DFT results

formula; symmetry; system; functional; remark; result; experiment
HfOF; I41md; -; r2SCAN meta-GGA; -; atomic volume 13.3 Å³/atom; -
Pa2O4S; R-3m; -; r2SCAN+rVV10; -; energy of exfoliation 18.0 meV/Å²; -
Pb4SeBr6; Imm2; -; HSE06 hybrid DFT; -; calculated Eg 2.76 eV; optical gap = 1.6 eV (single crystal, 298 K, approximate value, reflectance)
LiGePS; Pca21; -; HSE06 hybrid DFT; -; calculated Eg 2.70 eV; -
ThLi2N2; P-3m1; -; r2SCAN meta-GGA; -; atomic volume 13.0 Å³/atom; ThLi2N2 (P-3): volume = 13.11 Å³/atom (diffraction)
Zn2EuP2; P-3m1; -; r2SCAN+U; -; "E(trivalent) − E(divalent) 1.30 eV per ion; volume contraction on going from the divalent to the trivalent state 5.5 %"; -
MoRbN2; R-3m; -; GGA-PBE; -; "ρ 6.23 g/cm^3; decomposition energy (negative if stable) 381 meV per atom; cohesive energy (E_coh) 4.45 eV/atom; N(EF) 0.55 per eV per atom"; -
sodium hexafluorophosphate; Cmc21; -; HSE06 hybrid DFT; -; calculated Eg 9.93 eV; -
Ga3AsSe3; Cm; -; r2SCAN+rVV10; -; calculated Eg 0.79 eV; Ga2.25As0.75Se2.25 (alloy, sphalerite, F-43m): band gap = 1.7 eV (conductivity and Hall vs temperature)
hexagonal antiperovskite Ba3SbN; P63/mmc; -; HSE06 hybrid DFT; -; calculated Eg 1.50 eV; -
SnCoSc; Imm2; -; r2SCAN meta-GGA; -; atomic volume 19.0 Å³/atom; -
Mn3Ni5As4; Pm; -; r2SCAN meta-GGA; -; calculated Eg 0.00 eV; -
Ruddlesden-Popper Ba2PbO4; I4/mmm; gap: HSE06, wavelength: 589, thickness: 500; r2SCAN meta-GGA; -; calculated EP at the smallest direct gap 0.78 eV; -
HgAl2PoTe3; Cm; -; r2SCAN+rVV10; -; formation energy -0.35 eV/atom; -
TaOsK2O6; Fm-3m; -; r2SCAN meta-GGA; -; atomic volume 12.3 Å³/atom; -
KCeF4; I41/amd; -; r2SCAN+U; the magnetic order is undecided; magnetic moment per atom 0.17 μB per atom; -
MnNa2H2O; Cmc21; -; r2SCAN meta-GGA; -; "ρ 2.22 g/cm^3; decomposition energy (negative if stable) 53 meV per atom; cohesive energy (E_coh) 2.94 eV/atom"; -
Li2Co2S3O12; C2; -; r2SCAN+U; -; formation energy -1.72 eV/atom; -
Li2HPO4·2H2O; P1; -; r2SCAN+rVV10; -; atomic volume 8.1 Å³/atom; -
MnMg3S4; Pm-3m; double counting: following, kelvin: 600; PBEsol+DMFT at 600 K, paramagnetic; -; "DMFT band gap in the paramagnetic phase 2.1 eV; largest long-time local moment (z component, paramagnetic DMFT) 4.8 μB; max. local √⟨m_z²⟩ (DMFT) 4.79 μB"; -
Ga4MnKCsO9; Cmcm; -; r2SCAN+U; -; formation energy -2.08 eV/atom; -
MgTi2N; P63/mmc; -; r2SCAN meta-GGA; -; "ρ 3.81 g/cm^3; decomposition energy (negative if stable) 72 meV per atom; cohesive energy (E_coh) 4.99 eV/atom; N(EF) 0.55 per eV per atom"; -
FeBa2H6; Fm-3m; -; GGA-PBE; -; formation energy -0.47 eV/atom; -
Ir3HfB2; P6/mmm; -; GGA-PBE; -; magnetic moment per atom 0.00 μB per atom; -
zirconium diphosphide; Pnma; -; GGA-PBE; -; "ρ 5.05 g/cm^3; cohesive energy (E_coh) 5.40 eV/atom; N(EF) 0.13 per eV per atom"; density = 5.098 g/cm³ (X-ray)
Hg2Cu8S7; C2; -; the learned potential PET-MAD, at its own relaxed structure and not DFT's; -; "MLIP equilibrium volume V0 21.69 Å³/atom; formation energy after relaxation with a machine-learned potential only -0.168 eV/atom; MLIP E_hull (MLIP-relaxed structure) 82 meV per atom"; -
AlSrSi; P-6m2; -; r2SCAN meta-GGA; -; "modulus of rigidity (G) 43 GPa; Young modulus 102 GPa"; -
Cs2MnFeAs2; P-4m2; -; r2SCAN+rVV10; -; "ρ 5.35 g/cm^3; cohesive energy (E_coh) 3.14 eV/atom; N(EF) 0.582 per eV per atom"; -
TlMgCl3; Cmcm; -; r2SCAN+rVV10; -; formation energy -1.84 eV/atom; -
BiScO3; Pnma; -; r2SCANh; -; "calculated Eg (direct) 4.10 eV; bandgap calculated with spin–orbit coupling (SOC) 3.58 eV; ρ 7.72 g/cm^3; decomposition energy (negative if stable) 45 meV per atom"; -
barium zirconate; P63/mmc; -; r2SCAN meta-GGA; -; "ρ 5.94 g/cm^3; decomposition energy (negative if stable) 66 meV per atom; cohesive energy (E_coh) 6.78 eV/atom"; BaZrO3 (cubic, Pm-3m): density = 6.26 g/cm³ (theoretical (X-ray) density)
LaVTeO6; P-421m; -; r2SCAN+rVV10; -; calculated Eg 3.20 eV; -